We ran r²SCAN on C14H12O10Pb2S2 (space group P21/c) and found that its r2SCAN gap without the coupling is 3.14 eV.

We ran r²SCAN on C7H4ONBr (space group P2_1) and found that its r2SCAN gap without the coupling is 2.78 eV.

When Na2CeSb2S6 (space group C2/m) is calculated with r²SCAN, the r2SCAN gap without the coupling is 0.64 eV.

When Na2LiScCl6 (space group R3) is calculated with r²SCAN, the r2SCAN gap without the coupling is 4.48 eV.

When Sc2S3 (space group R-3c) is calculated with r²SCAN, the r2SCAN gap without the coupling is 1.91 eV. In the lab, Sc2S3 (Fddd) shows an optical gap of 2.53 eV (at an unstated temperature, by diffuse reflectance, on a powder).

We ran r²SCAN on K3CoH6 (space group Pnma) and found that its r2SCAN gap without the coupling is 2.46 eV.

When Nb2Ni3S8 (space group Pbam) is calculated with r²SCAN, the r2SCAN gap without the coupling is 0.49 eV.

We ran r²SCAN on C11H12N4O (space group C2/c) and found that its r2SCAN gap without the coupling is 3.22 eV.

When C12H10CoKN10 (space group C2/c) is calculated with r²SCAN, the r2SCAN gap without the coupling is 4.47 eV.

We ran r²SCAN on Na4CdH6 (space group Cc) and found that its r2SCAN gap without the coupling is 4.46 eV.

When Tl2Rh2SnS6 (space group P-31m) is calculated with r²SCAN, the r2SCAN gap without the coupling is 0.73 eV.

We ran r²SCAN on C10H8Br2Fe (space group P2_1) and found that its r2SCAN gap without the coupling is 3.09 eV.

We ran r²SCAN on Sr2BiInTe5 (space group Cmc2_1) and found that its r2SCAN gap without the coupling is 1.13 eV.

When Sr6YSc(BO3)6 (space group R-3) is calculated with r²SCAN, the r2SCAN gap without the coupling is 5.25 eV.

When C5H7CdCl2N3O3 (space group P-1) is calculated with r²SCAN, the r2SCAN gap without the coupling is 2.45 eV.

When FeP4 (space group C2/c) is calculated with r²SCAN, the r2SCAN gap without the coupling is 1.03 eV. In the lab, FeP4 (monoclinic, P21/c) shows a band gap of 0.32 eV (300 K, thermal gap, twice the resistivity activation energy, resistivity vs temperature).

We ran r²SCAN on TlLaI (space group P-3m1) and found that its r2SCAN gap without the coupling is 0.47 eV.

We ran r²SCAN on Ca4GeBr4 (space group C2/m) and found that its r2SCAN gap without the coupling is 0.65 eV.

We ran r²SCAN on Cs2CdSnO4 (space group I-4) and found that its r2SCAN gap without the coupling is 2.46 eV.

We ran r²SCAN on C6H8AgBrN2 (space group P21/c) and found that its r2SCAN gap without the coupling is 2.71 eV.

We ran r²SCAN on K2Pt(NO2)4Br2 (space group P21/c) and found that its r2SCAN gap without the coupling is 2.20 eV.

We ran r²SCAN on La2SF4 (space group P4_2/mnm) and found that its r2SCAN gap without the coupling is 4.16 eV.

We ran r²SCAN on PtSiP (space group P2_1) and found that its r2SCAN gap without the coupling is 0.20 eV.

We ran r²SCAN on LiSrBr3 (space group C2/c) and found that its r2SCAN gap without the coupling is 5.08 eV.